| crystal | space group | case | observed | functional | remark | result |
|---|---|---|---|---|---|---|
| rhombohedral K₃Au₃Sb₂ | R3̄m, #166 | neutral antimony vacancy (V_Sb), supercell size: 32 atoms, reference: pure elements | - | GGA-PBEsol | doubtful | defect formation energy 1.85 eV |
| orthorhombic tin antimonide | Pmna, #53 | - | - | PBE+D3 | - | near-Fermi-level density of states (DOS, window half-width ≈ 0.2 eV) 0.503 states/eV per atom |
| Cr3Co3Ir2 | P-6m2 | - | - | DFT-LDA | doubtful: the average over energy may be far from the value at the Fermi level itself, and can even change the other way | near-Fermi-level density of states (DOS, window half-width ≈ 0.4 eV) 1.101 states/eV per atom |
| tetragonal ordered Hf₀.₅Zr₀.₅N(110) slab | P4/mmm, #123 | thickness t = 6.8 Å | - | GGA-PBEsol | - | surface energy σ 1.63 J/m^2 |
| rutile titania | P4₂/mnm, #136 | phosphorus substituting for oxygen (P_O), 1 out of 16 | - | GGA-PBE | - | ΔE_sub 6.61 eV |
| tetragonal Ti₂ReB₂ | P4/mbm, #127 | - | a = 5.898, c = 3.189 Å (diffraction) | GGA-PBEsol | - | lattice constant a 5.899 Å; unit-cell edge length c 3.144 Å |
| alpha-quartz silicon dioxide(0001) slab | P3₂21, #154 | thickness t = 7.3 Å | SiO2 (quartz, P3121): mean surface energy 0.78 J/m² (powder) | GGA-PBEsol | - | surface energy σ 2.37 J/m^2 |
| NbMoN2 | P-6m2 | (11-20) surface, 8.8 Å film | - | GGA-PBE | - | near-Fermi-level density of states (DOS, window half-width ≈ 0.2 eV) 0.392 states/eV per atom |
| trigonal Sn₃SiGe₅C₉ | P31m, #157 | - | - | SevenNet-0 (machine-learned potential) | - | formation energy 0.53 eV/atom |
| ZrMoIr2Si2 | Pmn21 | Ni substituting for Ir (site 1 of 2), 1 in 8 | - | GGA-PBEsol | - | near-Fermi-level density of states (DOS, window half-width ≈ 0.4 eV) 0.528 states/eV per atom |
| orthorhombic TiTaSiGe | Pmmn, #59 | - | - | MACE-MPA-0 (machine-learned potential) | - | min. optical phonon freq. at Γ (imag. as negative) -41.20 cm-1 |
| cubic ZrPtGe(110) slab | F4̄3m, #216 | thickness t = 8.7 Å | - | GGA-PBEsol | - | nearest-neighbor distance averaged over all atoms 2.575 Å; slab thickness between the outermost nuclei 6.528 Å; closest atom–atom distance 2.518 Å |